We ran DFT (r2SCAN) on the ζ-CoZn13(110) surface (outermost layer Zn, subsurface 2 Zn) and found that its surface energy γ is 1.07 J m-2.
We ran r²SCAN+rVV10 with HSE06 band edges on a Mg interstitial (Mg_i) in Mg2HgTe3 in #9 (at the defect's most favorable μ limit) (remark: further charges may be stable) and found that its formation energy at the VBM for charge state +2 is -0.78 eV and its formation energy at the VBM for charge state 0 is 2.24 eV.
We ran hybrid DFT (HSE06) on the EuAl3(BO3)4(001) surface in #5 (outermost layer O, subsurface O and Al, from the bulk band edges) and found that its conduction band minimum below the vacuum level is 6.26 eV.
When the random-alloy phase of Ni0.5Mn0.5MoO4 in #13 is calculated with r²SCAN+U, the formation energy is -1.90 eV atom⁻¹.
When the (110) surface of HfZr4N5 in I4/m (ending in ZrN over ZrN and HfN) is calculated with DFT (r2SCAN), the E_vac − EF is 2.32 eV.
When TiTaSe in #129 is calculated with r²SCAN+rVV10, the minimum Ti–Se interatomic distance is 2.59 Å and the minimum Ta–Se interatomic distance is 2.74 Å.
We ran DFT (r2SCAN) on C on O's site next to Mg on Hf's site in monoclinic HfO2 in P21/c and found that its E(2+/+) - E_VBM is 2.61 eV, its E(+/0) - E_VBM is 2.60 eV, its E(0/2-) - E_VBM is 2.95 eV and its E(2-/4-) - E_VBM is 3.07 eV.
When N on the S site (NS) in Sc2S3 in #2 (2i site, fractional coordinates 0.34, 0.62, 0.12, growth regime where this defect forms most readily) is calculated with r²SCAN with HSE06 band edges, the formation energy with the Fermi level at midgap is 1.32 eV.
We ran r²SCAN+rVV10 on Ga and In on each other's sites in InGa3Sb4 in P-43m (charge: 0) and found that its ΔE for site exchange of a nearby atom pair is -0.10 eV.
We ran hybrid DFT (HSE06) on Pr on the Cd site (PrCd) in Cd4TeSeS2 in #121 (remark: 4f levels left out) and found that its E(+/0) - E_VBM is 1.57 eV and its E_CBM - E(+/0) is 0.02 eV.
When the CaFe2Si2(103) surface in #139 (outermost layer Fe, subsurface Si) is calculated with DFT (r2SCAN), the shift of the outer Fe atoms toward the vacuum, relative to the slab midplane is -0.25 Å.
When the neutral Cu vacancy (VCu) in Ca3Cu2Al7 in #166 (Cu-rich) is calculated with DFT (r2SCAN), the unrelaxed formation energy E_f is 0.98 eV and the ΔM_net is 0.0 μ_B.
We ran DFT (r2SCAN) on the Cu2CdGeSeS3(11-2) surface in #8 (outermost layer Cu, subsurface S and, on the other side, outermost layer Se, subsurface Ge) and found that its average surface energy is 0.51 J m-2 and its directionally averaged mean tensile surface stress f is 0.2 N/m.
When BaSrAs in P3m1 is calculated with r²SCAN+rVV10, the layer thickness z_max − z_min from atomic coordinates is 3.35 Å, the layer strain upon isolation from the bulk is 0.0 %, the layer-to-layer distance in the crystal is 7.86 Å and the distance of closest approach between atoms of different layers is 5.25 Å.
We ran r²SCAN+rVV10 with HSE06 band edges on F on S's site in AgInSeS in Cc (in the growth that favours it most) (remark: further charges may be stable) and found that its formation energy at the VBM for charge state +1 is 0.44 eV and its formation energy at the VBM for charge state -1 is 2.78 eV.
When Y8C3N in #166 is calculated with r²SCAN+rVV10, the formation energy is -0.65 eV atom⁻¹.
When the BaBPO5(11-20) surface in #154 (outermost layer 2 O, subsurface BaP, 2 O and 2 B and, on the other side, outermost layer 2 O, subsurface 2 O, Ba2P2, 2 O, B, O, 2 O and 2 O) is calculated with DFT (r2SCAN), the average surface energy is 0.65 J m-2, the occupied surface-state energy relative to the VBM is 0.49 eV, the onset of empty surface states below the bulk CB edge is 0.77 eV and the directionally averaged mean tensile surface stress f is 1.0 N/m.
When the Ba5V5O14(01-11) surface in #164 (outermost layer Ba, subsurface Ba and O) is calculated with DFT (r2SCAN), the E_vac − EF is 1.89 eV.
When Li on Ca's site in Ca4AsPO in I4mm (site 4b at 0 0.5 0.17) is calculated with hybrid DFT (HSE06), the E(0/-) - E_VBM is 0.02 eV and the E_CBM - E(0/-) is 2.01 eV.
When Te on Se's site in Ga2TeSe2 in I41md is calculated with r²SCAN+rVV10 with HSE06 band edges, the emission bandwidth at 300 K for hole capture by a center of charge -2 is 0.36 eV.
When the orthorhombic FeSi2(110) surface (outermost layer Si, subsurface Si and Si) is calculated with DFT (r2SCAN), the E_vac − EF is 5.00 eV. In the lab, FeSi2 (Cmce) shows a work function of 4.7 eV (film, ultraviolet photoelectron spectroscopy).
We ran DFT (r2SCAN) on a random alloy of Co2Mn0.75V0.25Al in Fm-3m and found that its average Co–Mn nearest-neighbor distance is 2.47 Å and its average Co–V nearest-neighbor distance is 2.43 Å.
When C on Sb's site in CdAl4Sb4S in R3m (site 3a at 0 0 0.74) is calculated with DD-RSH-CAM, the E(0/-) - E_VBM is 0.05 eV and the E_CBM - E(0/-) is 1.40 eV.
We ran r²SCAN with HSE06 band edges on the Si vacancy (VSi) in Ba5Si2N6 in #19 (position 4a, x/a = 0.19, y/b = 0.38, z/c = 0.15) and found that its E(4+/2+) - E_VBM is 0.45 eV and its E_CBM - E(4+/2+) is 2.02 eV.
When the Ta vacancy (VTa) in Rb2CuTaSe4 in #70 (at the defect's most favorable μ limit) is calculated with r²SCAN+rVV10 with HSE06 band edges (remark: further charges may be stable), the formation energy at the VBM for charge state +3 is 1.42 eV, the formation energy at the VBM for charge state +2 is 0.73 eV, the formation energy at the VBM for charge state +1 is 0.58 eV, the formation energy at the VBM for charge state 0 is 1.62 eV, the formation energy at the VBM for charge state -1 is 3.23 eV and the formation energy at the VBM for charge state -2 is 5.91 eV.
When the Ni4Au2Si7(010) surface in #12 (outermost layer Ni4Au2Si7, subsurface Ni4Au2Si7) is calculated with DFT (r2SCAN), the isotropic surface stress f (tensile positive) is 1.7 N/m.
We ran DFT (r2SCAN) on Be on C's site next to interstitial C in C in Fd-3m and found that its metastable E(-/2-) - E_VBM is 3.88 eV.
We ran r²SCAN+rVV10 on the random-alloy phase of AlSb0.927N0.073 in #216 and found that its volume per atom is 27.2 Å³/atom.
We ran DFT (r2SCAN) on the Sr11In3Al4(111) surface in #225 (outermost layer Sr, subsurface Al) and found that its E_vac − EF is 2.87 eV.
When vanadium on the U site in UO2Cl2 in #62 is calculated with hybrid DFT (HSE06), the E(+/0) - E_VBM is 1.68 eV, the E_CBM - E(+/0) is 1.75 eV, the E(0/-) - E_VBM is 1.77 eV and the E_CBM - E(0/-) is 1.66 eV.
We ran r²SCAN+rVV10 on the PdSiS3(20-1) surface in #12 (outermost layer S, subsurface Pd) and found that its surface energy γ is 0.17 J m-2.
We ran r²SCAN+rVV10 with HSE06 band edges on the Se vacancy (VSe) in Sr6SeS5 in #12 (remark: further charges may be stable) and found that its PL FWHM (300 K, electron capture, initial charge +2) is 0.39 eV.